First-principles data

Calculations on Zr3Sn (space group P63/mmc) with r²SCAN yield a density of 7.297 g/cm³, a mean distance to the nearest neighbour of 3.136 Å, a lattice constant a of 6.312 Å, a lattice constant c of 5.176 Å and a mean distance from the Zr site to its 12 nearest neighbours of 3.162 Å.

Calculations on Au₂C₃S₃ (space group P-1) with GGA-PBEsol yield a density of 6.309 g/cm³, a mean distance to the nearest neighbour of 1.772 Å, a lattice constant a of 4.369 Å, a lattice constant b of 8.330 Å and a lattice constant c of 8.918 Å.

Calculations on Ti₅WCu₄ (space group P4/mmm) with GGA-PBEsol yield a density of 7.806 g/cm³, a mean distance to the nearest neighbour of 2.650 Å, a lattice constant a of 3.109 Å, a lattice constant c of 14.90 Å and a mean distance from the Cu site to its 8 nearest neighbours of 2.654 Å.

With r²SCAN, we obtain for V₄ZrC₄ (space group I4/m) a density of 5.891 g/cm³, a mean distance to the nearest neighbour of 1.995 Å, a lattice constant a of 6.865 Å, a lattice constant c of 4.104 Å and a mean distance from the V site to its 5 nearest neighbours of 2.071 Å.

With r²SCAN, we obtain for In₅N₂Sb₃ (space group Imm2) a density of 6.250 g/cm³, a mean distance to the nearest neighbour of 2.388 Å, a lattice constant a of 4.121 Å, a lattice constant b of 20.96 Å, a lattice constant c of 5.952 Å and a mean distance from the N site to its 4 nearest neighbours of 2.250 Å.

When CoSbS (pararammelsbergite type, Pbca) is measured, the density is 6.97 g/cm³ (298 K, ordered, X-ray density). Calculations on CoSbS (space group P2₁/c) with r²SCAN yield a density of 6.938 g/cm³, a mean distance to the nearest neighbour of 2.351 Å, a lattice constant a of 6.027 Å, a lattice constant b of 5.814 Å, a lattice constant c of 6.036 Å and a β of the conventional cell of 105.7 °.

Calculations on Mo₂IrAg₂Pt₃ (space group Pmm2) with r²SCAN yield a density of 15.92 g/cm³, a mean distance to the nearest neighbour of 2.754 Å, a lattice constant a of 2.754 Å, a lattice constant b of 4.552 Å, a lattice constant c of 9.860 Å and a mean distance from the Ag site to its 12 nearest neighbours of 2.798 Å.

With GGA-PBEsol, we obtain for NbMn2Ga (space group Fm-3m) (spins alternating (111) planes) a density of 8.829 g/cm³ and a mean distance to the nearest neighbour of 2.553 Å.

Calculations on HfNbC₂ (space group P4/mmm) with r²SCAN yield a density of 10.40 g/cm³, a mean distance to the nearest neighbour of 2.272 Å, a lattice constant a of 3.222 Å, a lattice constant c of 4.545 Å and a mean distance from the Hf site to its 6 nearest neighbours of 2.276 Å.

Experiment gives LaNbO4 (C2/c) a density of 5.906 g/cm³ (monoclinic, powder, X-ray density, XRD unit cell) and a = 7.358, b = 11.538, c = 5.213 Å (single crystal, single-crystal X-ray diffraction, on the paper's own axes). Calculations on m-LaNbO₄ with GGA-PBEsol (remark: doubtful: the cell's symmetry or starting geometry may have kept it from a lower structure) yield a density of 5.926 g/cm³, a mean distance to the nearest neighbour of 1.969 Å, a lattice constant a of 7.580 Å, a lattice constant b of 11.50 Å, a lattice constant c of 5.361 Å and a β of the conventional cell of 134.8 °.

With GGA-PBEsol, we obtain for CeMnNiGe2 (space group I-4m2) a density of 7.940 g/cm³, a mean distance to the nearest neighbour of 2.545 Å, a lattice constant a of 4.062 Å, a lattice constant c of 10.12 Å and a mean distance from the Ni site to its 4 nearest neighbours of 2.398 Å.

Calculations on Ba₃TaS₆ (space group C2/m) with r²SCAN yield a density of 4.503 g/cm³, a mean distance to the nearest neighbour of 2.637 Å, a lattice constant a of 12.27 Å, a lattice constant b of 7.196 Å, a lattice constant c of 7.684 Å and a β of the conventional cell of 121.4 °.

Calculations on SeBr3 (space group Cm) with HSE06+D3 yield a density of 3.875 g/cm³, a mean distance to the nearest neighbour of 2.457 Å, a lattice constant a of 6.872 Å, a lattice constant b of 11.70 Å, a lattice constant c of 7.314 Å and a β of the conventional cell of 111.7 °.

Calculations on Zr3Pt4Ge4 (space group Immm) with r²SCAN yield a density of 11.79 g/cm³, a mean distance to the nearest neighbour of 2.582 Å, a lattice constant a of 4.091 Å, a lattice constant b of 6.919 Å, a lattice constant c of 13.38 Å and a mean distance from the Pt site to its 10 nearest neighbours of 2.780 Å.

With GGA-PBEsol, we obtain for Lu₂Pt₂In (space group P4/mbm) a density of 13.94 g/cm³, a mean distance to the nearest neighbour of 2.830 Å, a lattice constant a of 7.634 Å, a lattice constant c of 3.495 Å and a mean distance from the Lu site to its 6 nearest neighbours of 2.853 Å.

With r²SCAN, we obtain for CdHgZn₃O₅ (space group R3m) a density of 7.139 g/cm³, a mean distance to the nearest neighbour of 2.023 Å, a lattice constant a of 3.325 Å, a lattice constant c of 42.95 Å and a mean distance from the O site to its 4 nearest neighbours of 2.085 Å.

Calculations on WNi3 (space group P63/mmc) with r²SCAN yield a density of 12.82 g/cm³, a mean distance to the nearest neighbour of 2.513 Å, a lattice constant a of 5.040 Å, a lattice constant c of 4.238 Å and a mean distance from the Ni site to its 12 nearest neighbours of 2.546 Å.

Calculations on HfZrGa₂ (space group I4₁md) with r²SCAN yield a density of 9.052 g/cm³ and a mean distance to the nearest neighbour of 2.658 Å.

Calculations on Al₂Ni (space group Pnma) with r²SCAN yield a density of 4.774 g/cm³, a mean distance to the nearest neighbour of 2.446 Å, a lattice constant a of 5.096 Å, a lattice constant b of 3.975 Å, a lattice constant c of 7.738 Å and a mean distance from the Al site to its 12 nearest neighbours of 2.685 Å.

With rev-vdW-DF2, we obtain for SnC (space group Imm2) a density of 6.751 g/cm³, a mean distance to the nearest neighbour of 2.136 Å, a lattice constant a of 3.455 Å, a lattice constant b of 10.68 Å, a lattice constant c of 6.973 Å and a mean distance from the Sn site to its first shell of neighbours of 2.250 Å.

Experimentally, ZrS2 (C6 (CdI2 type), P-3m1) has a density of 3.87 g/cm³ (298 K). With r2SCAN+D3(BJ), we obtain for ZrS2 (space group P-6m2) a density of 3.703 g/cm³, a mean distance to the nearest neighbour of 2.582 Å, a lattice constant a of 3.560 Å, a lattice constant c of 19.04 Å and a mean distance from the Zr site to its 6 nearest neighbours of 2.582 Å.

Calculations on SnZn₄Se₅ (space group I-4m2) with HSE06 yield a density of 5.030 g/cm³, a mean distance to the nearest neighbour of 2.520 Å, a lattice constant a of 4.092 Å, a lattice constant c of 30.57 Å and a mean distance from the Sn site to its 4 nearest neighbours of 2.891 Å.

With GGA-PBEsol, we obtain for MnFe₅In₄ (space group P4/mmm) a density of 9.072 g/cm³, a mean distance to the nearest neighbour of 2.605 Å, a lattice constant a of 3.053 Å, a lattice constant c of 15.58 Å and a mean distance from the In site to its 8 nearest neighbours of 2.724 Å.

With r²SCAN, we obtain for W₂Ru₅Ni (space group Amm2) a density of 14.14 g/cm³, a mean distance to the nearest neighbour of 2.649 Å, a lattice constant a of 4.299 Å, a lattice constant b of 5.442 Å, a lattice constant c of 9.353 Å and a mean distance from the Ni site to its 12 nearest neighbours of 2.673 Å.

Calculations on TlPbGeO3F (space group P-6m2) with HSE06 yield a density of 6.439 g/cm³, a mean distance to the nearest neighbour of 2.053 Å, a lattice constant a of 5.902 Å, a lattice constant c of 4.712 Å and a mean distance from the Tl site to its 6 nearest neighbours of 2.919 Å.

With r²SCAN, we obtain for Co2Cu4Al9 (space group P-3m1) a density of 4.839 g/cm³, a mean distance to the nearest neighbour of 2.415 Å, a lattice constant a of 4.063 Å, a lattice constant c of 14.76 Å and a mean distance from the Co site to its 11 nearest neighbours of 2.533 Å.

Calculations on SrLaCd2Si2 (space group Pmma) with r²SCAN yield a density of 5.454 g/cm³, a mean distance to the nearest neighbour of 2.849 Å, a lattice constant a of 8.836 Å, a lattice constant b of 4.492 Å, a lattice constant c of 7.786 Å and a mean distance from the Cd site to its 3 nearest neighbours of 2.595 Å.

With r2SCAN+D3(BJ), we obtain for Sb₃Te₄ (space group R-3m) a density of 6.510 g/cm³, a mean distance to the nearest neighbour of 3.049 Å, a lattice constant a of 4.439 Å, a lattice constant c of 39.27 Å and a mean distance from the Te site to its first shell of neighbours of 3.105 Å.

Experimentally, RbAuCl4 (C2/c) has a density of 3.95 g/cm³. Calculations on RbAuCl₄ (space group P2₁/c) with GGA-PBEsol yield a density of 3.917 g/cm³, a mean distance to the nearest neighbour of 2.459 Å, a lattice constant a of 9.042 Å, a lattice constant b of 6.514 Å, a lattice constant c of 12.24 Å and a β of the conventional cell of 93.72 °.

Calculations on C₁₈H₁₄N₂O₂Te₂ (space group P2₁/c) with r2SCAN+D3(BJ) yield a density of 2.248 g/cm³, a mean distance to the nearest neighbour of 1.219 Å, a lattice constant a of 4.310 Å, a lattice constant b of 9.615 Å, a lattice constant c of 19.46 Å and a β of the conventional cell of 92.16 °.

Calculations on Na₂BeSnP₂ (space group P3m1) with GGA-PBEsol yield a density of 3.107 g/cm³, a mean distance to the nearest neighbour of 2.567 Å, a lattice constant a of 3.744 Å, a lattice constant c of 10.38 Å and a mean distance from the Sn site to its 3 nearest neighbours of 2.552 Å.

With r2SCAN+D3(BJ), we obtain for SnZr2Se3Te2S (space group Cm) a density of 5.452 g/cm³, a mean distance to the nearest neighbour of 2.685 Å, a lattice constant a of 14.49 Å, a lattice constant b of 3.823 Å, a lattice constant c of 9.491 Å and a β of the conventional cell of 107.0 °.